{"formula": "lonsdaleite (C)", "sg": "P63/mmc", "case": "(0001) surface, 12.5 Å film, hydrogen-capped", "xc": "PBEsol", "computed minimum direct band gap [eV]": 2.422, "measured": "bulk C (diamond, Fd-3m): smallest direct gap = 7.12 eV (onset of direct absorption, natural diamond, optical absorption)"}
{"formula": "wurtzite BeO(10-10) slab", "sg": "No. 186", "case": "slab thickness = 7.0 Å", "xc": "HSE06@PBE", "computed minimum direct band gap [eV]": 7.275, "measured": "bulk BeO (wurtzite, P63mc): band gap = 10.6 eV"}
{"formula": "Mg₃ZnO₄(100) slab", "sg": "No. 139", "case": "slab thickness = 4.3 Å", "xc": "HSE06@PBE", "computed minimum direct band gap [eV]": 4.325}
{"formula": "SiGe(0001) slab", "sg": "No. 166", "case": "H-terminated 19.4 Å slab", "xc": "PBE0@PBE", "computed minimum direct band gap [eV]": 2.184}